1. MnSe (manganese selenide) (P6₃/mmc, no. 194), +3.6% biaxial strain parallel to (112̄0), zero out-of-plane strain: RPBE (remark: not the ground state) N(E) within ~0.2 eV of E_F 0.568 states/eV per atom, mean Fermi speed 4.334 10⁵ m/s, DOS spin polarization near E_F 14.41 %, max. atomic spin moment m_s 3.832 Bohr magnetons
2. Ti₂PbSnO₆ (Pmm2, no. 25): DFT-PBEsol density 4.455 g cm⁻³, nearest-neighbor distance averaged over all atoms 1.972 Å, lattice parameter a 3.061 Å, lattice parameter b 9.076 Å, c-axis lattice parameter 6.945 Å, average nearest-neighbor distance at the 6-coordinate Ti site 2.092 Å
3. CaMn₂SbBi (P3m1, no. 156): MACE-MPA-0 (machine-learned potential) average volume per atom 26.7 Å3/atom
4. Mg₁₄SnSb (Amm2, no. 38), (001) in-plane biaxial strain of -1.6%: DFT-PBEsol N(E) within ~0.4 eV of E_F 0.428 states/eV per atom, mean biaxial stress (tension positive) -1.505 GPa
5. cubic rubidium fluorosilicate: hybrid DFT (HSE06) theoretical lowest direct bandgap 9.135 eV
6. B₃N₂P (Imm2, no. 44): DFT-PBE formation energy from the elements -0.51 eV atom⁻¹
7. Sr₂ZrSnO₆ (Pmm2, no. 25): MACE-MPA-0+D3(BJ) (machine-learned potential) average volume per atom 14.1 Å3/atom
8. PdNi₉Al₂ (P4/mmm, no. 123), (001) in-plane biaxial strain of -3%: EAM (force field) average volume per atom 11.8 Å3/atom
9. BaSnO3 (Pm-3m), at 8 GPa: rigid-ion Morse (force field) frequency of the lowest Γ-point optical mode (negative values denote imaginary frequencies) 151.2 cm^-1
10. Cd2SnZnO4 (Amm2): LDA (VWN) theoretical lowest direct bandgap 1.507 eV
11. NaLi2F3 (I4/mmm): DFT-PBE formation energy from the elements -2.82 eV atom⁻¹
12. Cd₃S₂Se (I4/mmm, no. 139): DFT-PBEsol average volume per atom 20.5 Å3/atom
13. Zr₃Co₃Ge₂Si (P6̄, no. 174): MACE-MPA-0 (machine-learned potential) frequency of the lowest Γ-point optical mode (negative values denote imaginary frequencies) 95.33 cm^-1
14. zircon-type hafnium silicate, applied [100]–[001] shear of +1.12%: DFT (r2SCAN) energy relative to the unstrained structure 0.489 meV atom⁻¹, shearing stress (τ) 1.303 GPa
15. LiO (lithium peroxide) (P4₂/mmc, no. 131), in the unit cell of AgO: DFT-PBEsol (remark: without LO-TO splitting) ω_max(Γ) 314 cm^-1; vs experimental value: unstrained LiO (P63/mmc): highest zone-centre phonon = 790 cm⁻¹ (powder, Raman)
16. KNi₂Hg₉ (P6/mmm, no. 191): MACE-MPA-0 (machine-learned potential) average volume per atom 25.2 Å3/atom
17. TiPtS₄ (P2/m, no. 10): LAK (remark: doubtful: it includes the strain energy of another functional's geometry) formation energy from the elements -0.91 eV atom⁻¹
18. MnFe₂ (Fmmm, no. 69), (010) in-plane biaxial strain of -0.8%: DFT-PBE maximum distance from Fe to its first-shell neighbors 2.442 Å, strain perpendicular to the (010) plane 0.656 %
19. Cd₃MgS₂Se₂ (P3m1, no. 156): DFT-PBE directionally averaged hole effective mass (harmonic mean) 0.375 m0
20. epsilon-InSe (P-6m2): PBE+D3(BJ) bulk elastic modulus 28 GPa; vs experimental value: InSe (3-layer polytype, R3m): bulk modulus = 24 GPa (single crystal, single-crystal X-ray diffraction under pressure)
21. PtPd₅Ge₂Si (Pm, no. 6): PET-OMat-S (machine-learned potential) average volume per atom 15.2 Å3/atom
22. K₂CaNI (P4/mmm, no. 123): PET-MAD-S 1.6 (machine-learned potential) frequency of the lowest Γ-point optical mode (negative values denote imaginary frequencies) -63.94 cm^-1
23. Pd (palladium) (Fm3̄m, no. 225), (110) in-plane biaxial strain of -3%: MEAM (force field) average volume per atom 14.4 Å3/atom; vs experimental value: unstrained Pd (Fm-3m): volume = 14.75 Å³/atom (diffraction)
24. HfSi₂O₆ (C222, no. 21), at a pressure of 3 GPa: r²SCAN+D3(BJ)-ATM average volume per atom 16.3 Å3/atom